First-principles data

[PET-OMat-S (machine-learned potential)] WMoO6 [P4/mmm]: bulk modulus = 206 GPa
[DFT-PBE] ordered Ba0.5Sr0.5RuO3 [Imm2], +4.5% [001]/[100] shear strain: mean distance to the nearest neighbour = 2.132 Å, shortest distance from O to its first shell of neighbours = 1.982 Å, longest distance from O to its first shell of neighbours = 2.061 Å
[DFT (r2SCAN)] MoVZrN3 [P3m1], at a pressure of 4.5 GPa: density of states within about 0.2 eV of the Fermi level = 0.565 states/eV per atom
[DFT-PBEsol] CuCr2O4 [Fd-3m]: largest spin moment on one atom = 2.166 μB; vs expt.: CuCr2O4 (Fddd): ordered moment 2.61 μB (for Cr, 2 K, neutron powder diffraction)